Calculated properties

Task: estimate the SCAN+rVV10 result for MgCu2SnSe4 (I-4, no. 82) (remark: doubtful: it includes the strain energy of another functional's geometry).
Answer: enthalpy of formation -0.56 eV atom⁻¹

Q: What does GGA-PBEsol give for MgGa2Te4 (I422, no. 97) (4 GPa)?
A: The electronic DOS in a window of about ±0.2 eV centered on the Fermi energy is 0.108 states/eV per atom.

Task: estimate the HSE result for GeZnO2 (P4mm).
Answer: calculated E_gap 0.00 eV

Measurements on GeO2 (P42/mnm) find a volume of 9.26 Å³/atom (diffraction).
Q: What does PET-OMat-S (machine-learned potential) give for alpha-cristobalite GeO2?
A: The V/N is 15.7 Å³/atom.

Q: What does MS1 give for MoW2S8 (P-3m1, no. 164)?
A: The electronic DOS in a window of about ±0.4 eV centered on the Fermi energy is 0.448 states/eV per atom.

Q: What does r²SCAN give for PtPd (Pmmn, no. 59)?
A: The electronic DOS in a window of about ±0.2 eV centered on the Fermi energy is 1.879 states/eV per atom, the Fermi-surface average of vF is 2.709 10⁵ m/s, the GH is 52.86 GPa, the Hill Young's modulus EH is 147.3 GPa, the isotropic Poisson ratio (VRH) is 0.393 and the longitudinal acoustic velocity (polycrystalline average) is 4.256 km/s.

Q: What does GGA-PBEsol give for beta-Bi2O3 (biaxially strained by +1% in the (001) plane) (remark: doubtful)?
A: The directionally averaged hole effective mass (harmonic mean) is 2.177 m0.

Task: estimate the GGA-PBEsol result for KNaTa2O6 (Amm2) (-1.5% biaxial strain in the (100) plane).
Answer: lattice parameter a 7.977 angstrom, length of lattice vector b 5.530 angstrom, c lattice constant 5.530 angstrom, density ρ 7.079 g/cc, mean nearest-neighbor separation 2.124 angstrom and maximum first-shell K–neighbour separation r_max 2.822 angstrom